DFT results

formula  space group  method  remark  net magnetization [μB/atom]  measured
wurtzite CdO  -  DFT-r2SCAN  -  0.00  -
KH2S3  #1  r2SCAN+rVV10  -  0.00  -
perovskite CuSeO3  -  r2SCAN+U  -  0.20  saturation moment per atom 0.14 μB (powder, magnetometry)
Lu2YN3  #71  DFT-r2SCAN  -  0.00  -
GaAlO3  #15  DFT-HSE06  -  0.00  -
Ni3CuO  Pm-3m  DFT-r2SCAN  -  0.00  -
ErCuO2  #166  DFT-HSE06  4f moments left out  0.00  -
Ag2AuSb  #63  DFT-r2SCAN  -  0.00  -
ZnB6N6  #2  DFT-r2SCAN  -  0.00  -
La3ScO6  #148  DFT-r2SCAN  -  0.00  -
RbBa3Te3Br  #123  r2SCAN+rVV10  -  0.00  -
CuV2O6  #15  r2SCAN+U  the magnetic order is undecided  0.11  -
Zn2NiO4  #12  DFT-r2SCAN  -  0.00  -
Fe14Cu3Al10Si  #25  DFT-r2SCAN  -  0.00  -
BaLa2V2O7  #139  DFT-r2SCAN  -  0.00  -
KSr2Ca2N2ClF2  #160  DFT-r2SCAN  -  0.00  -
BeGaSiN3  #9  DFT-r2SCAN  -  0.00  -
Si2C  #138  DFT-r2SCAN  -  0.00  -
Tl2SiO5  #58  DFT-r2SCAN  -  0.00  -
Ta7Nb2Te  #14  DFT-r2SCAN  -  0.00  -
CuHg8Cd7O16  C2/m  DFT-HSE06  the magnetic order is undecided  0.00  -
KSc4Zr4Nb2C9F2  #166  DFT-r2SCAN  -  0.00  -
V5Mn4Fe2  #123  DFT-r2SCAN  -  0.38  -
Au5Bi2Sb4  #164  DFT (LDA)  -  0.00  -
PdGe4O4  #216  r2SCAN+rVV10  -  0.00  -
Hf3Ir2CuInSb2  #44  DFT-r2SCAN  -  0.00  -
AsP14S2  Pc  r2SCAN+rVV10  -  0.00  -
MnN  Cm  DFT-r2SCAN  -  0.07  -
Mn2In2O7  Fd-3m  DFT-r2SCAN  -  0.55  -
La3Si  #63  DFT-r2SCAN  -  0.00  -
ordered Cs2NaLiCuGaSe2.5S1.5  #5  HSEsol  -  0.00  -
Co3Cu6Ag2Au2Al6  #139  DFT-r2SCAN  the magnetic order is undecided  0.04  -